Sr3Ge2B6O16 (P-1): calculated and measured properties

Volume. Calculations give 10.79 Å³/atom with r2SCAN+rVV10 and 10.94 Å³/atom with DFT-r2SCAN. In the lab it is 10.87 Å³/atom (293 K, diffraction).